crystal	space group	case	theory	remark	result	measured
rhombohedral Zr2V3Ir	R-3m, rhombohedral	-	r2SCAN	doubtful: the average over energy may be far from the value at the Fermi level itself, and can even change the other way	near-Fermi-level density of states (DOS, window half-width ≈ 0.4 eV) 0.763 states/eV per atom	-
tetragonal Sr4ZnIn	P4/mmm, tetragonal	neutral B interstitial defect (B_{i}), 24-atom cell	r2SCAN-L	-	near-Fermi-level density of states (DOS, window half-width ≈ 0.4 eV) 0.805 states/eV per atom	-
GaAl5Sb6	R3	Cd substituting for Ga, 1 in 4	HSE06	doubtful: it includes the strain energy of another functional's geometry	substitution energy 0.93 eV	-
Mn4C	Pm-3m	-	r2SCAN	-	near-Fermi-level density of states (DOS, window half-width ≈ 0.4 eV) 0.739 states/eV per atom; spin polarization near E_F -29.40 %; largest local magnetic moment (spin contribution) 4.000 Bohr magnetons	-
monoclinic CaZnAl	C2/m, monoclinic	neutral antisite Zn on the Al sublattice (Zn_{Al}), 36-atom cell	r2SCAN	-	average outward movement of the atoms coordinating the defect site -0.009 Å; largest host-atom relaxation distance 0.044 Å	-
orthorhombic Mn2HfWO8	Cmmm, orthorhombic	N substituting for O (N_{O}) (next to 2 Mn and 1 W), 1 in 16	HSE06	not the ground state	calculated electronic gap between occupied and empty levels 0.000 eV; total magnetization of the cell 15 Bohr magnetons; largest local magnetic moment (spin contribution) 3.740 Bohr magnetons	-
FeNi3	Fmmm	-	HSE06	-	total magnetic moment per atom 1.42 μB per atom	FeNi3 (Pm-3m): saturation moment per atom = 1.183 μB (magnetic induction)
tetragonal MgTi2Nb	P4/mmm, tetragonal	-	HSE06	-	near-Fermi-level density of states (DOS, window half-width ≈ 0.2 eV) 0.902 states/eV per atom; average Fermi velocity 3.258 10⁵ m/s	-
rhombohedral RbScTe2(11-20) surface	R-3m, rhombohedral	8.5 Å film	PBEsol	-	IP 4.34 eV	-
Hf4C2AsS	P-6m2	Sb substituting for As, 1 in 4	HISS	-	near-Fermi-level density of states (DOS, window half-width ≈ 0.4 eV) 0.245 states/eV per atom	-
monoclinic Ba2TiSe4	P21/m, monoclinic	-	r2SCAN	-	calculated largest energy gap near the Fermi level 2.203 eV; calculated electronic gap between occupied and empty levels 2.203 eV	-
Cu2SiTe4	I-42m	neutral Cu vacancy, 35-atom cell, from the pure elements	SevenNet-0 (machine-learned potential)	-	E_form 0.43 eV	-